Computed values

## ordered Sc0.25Al0.75N (Pm), N-site Si (site 2 of 4), doped with 6.25% silicon
PBEsol results
lattice parameter a: 5.219 Å
b: 3.220 Å
unit cell dimension c: 5.657 Å
average nearest-neighbor distance at the 4-coordinate dopant site: 2.349 Å
change in average atomic volume: 4.995 %

## ZrCo2 (Fd-3m), Zr-site Nb, 1 out of 8
LDA results
lattice parameter a: 6.723 Å
average nearest-neighbor distance at the 16-coordinate dopant site: 2.792 Å
change in average atomic volume: -0.789 %

## lead selenide (PbSe) (I4/mmm), Pb-site Au, biaxial ε∥ = +1% on (001), 12.5% Au
PBEsol results
lattice parameter a: 4.407 Å
unit cell dimension c: 5.897 Å
average nearest-neighbor distance at the 6-coordinate dopant site: 2.993 Å
change in average atomic volume: -2.870 %

## Rb2Cs2PCl (R-3m), Cl-site Se, 1 out of 4
PBE results
lattice parameter a: 5.887 Å
unit cell dimension c: 28.96 Å
average nearest-neighbor distance at the 8-coordinate dopant site: 3.652 Å
change in average atomic volume: -0.046 %

## In5GaN6 (P3m1)
PBE results
lattice parameter a: 3.524 Å
unit cell dimension c: 17.16 Å

## HfSiC2 (Cmc21), Bi substituting for Si, under +1.5% of biaxial strain in the (10-10) plane (on the ordered crystal's own axes), 1 in 8
PBEsol results
lattice parameter a: 3.396 Å
b: 5.848 Å
unit cell dimension c: 10.87 Å
average nearest-neighbor distance at the 4-coordinate dopant site: 2.294 Å
change in average atomic volume: 2.158 %

## diniobium carbide (Nb2C) (P-3m1)
PBEsol results
lattice parameter a: 3.108 Å
unit cell dimension c: 4.944 Å
D_calc: 7.941 g/cm^3
average nearest-neighbor distance: 2.179 Å
shortest interatomic distance: 2.179 Å
measured: a = 3.122, c = 4.964 Å (Mo2C type), density 7.85 g/cm³ (Mo2C type, x-ray)

## TaPtS3Se (P3m1), S-site Cl (site 2 of 3), 1 out of 12
PBE+D3(BJ) results
lattice parameter a: 3.477 Å
unit cell dimension c: 11.04 Å
average nearest-neighbor distance at the 3-coordinate dopant site: 2.522 Å
change in average atomic volume: 0.502 %

## MnFeNi (P3m1)
PBEsol results
lattice parameter a: 2.428 Å
unit cell dimension c: 5.981 Å
D_calc: 9.215 g/cm^3
average nearest-neighbor distance: 2.368 Å
average distance between Ni and its 12 nearest neighbours: 2.458 Å

## Ti2HfCN2 (Immm), Ti-site Bi, doped with 10% bismuth
r2SCAN results
lattice parameter a: 3.137 Å
b: 4.481 Å
unit cell dimension c: 9.374 Å
average nearest-neighbor distance at the 6-coordinate dopant site: 2.362 Å
change in average atomic volume: 4.501 %

## Heusler LiAg2In
r2SCAN results
lattice parameter a: 6.570 Å
measured: a = 6.57 Å (290 K, X-ray powder diffraction)

## cubic perovskite YAlO3 (Pm-3m)
PBEsol results
lattice parameter a: 3.679 Å
D_calc: 5.464 g/cm^3
average nearest-neighbor distance: 1.992 Å
average distance between Y and its 12 nearest neighbours: 2.602 Å
measured: YAlO3 (Pnma): density 5.37 g/cm³ (298 K, Ce-activated)

## ordered Hf0.5Zr0.5O2 (P21/m), O-site F (site 3 of 4), doped with 6.25% fluorine
PBEsol results
lattice parameter a: 5.126 Å
b: 3.594 Å
unit cell dimension c: 7.152 Å
average nearest-neighbor distance at the 2-coordinate dopant site: 2.215 Å
change in average atomic volume: 0.127 %

## Al2Ti (Fm-3m)
PBEsol results
lattice parameter a: 6.147 Å
D_calc: 2.912 g/cm^3
average nearest-neighbor distance: 2.662 Å
shortest interatomic distance: 2.662 Å
measured: Al2Ti (I41/amd): density 3.512 g/cm³ (X-ray density)

## In2Ga4PAs5 (Pm), Ti substituting for In (next to 2 As and 2 P), 1 in 4
PBE results
lattice parameter a: 7.177 Å
b: 4.116 Å
unit cell dimension c: 10.09 Å
average nearest-neighbor distance at the 4-coordinate dopant site: 2.492 Å
change in average atomic volume: -1.260 %

## indium (In), (001) film, thickness ≈ 13 Å
PBEsol results
lattice parameter a: 5.144 Å
b: 8.613 Å
average nearest-neighbor distance: 2.887 Å
thickness excluding van der Waals radii: 10.15 Å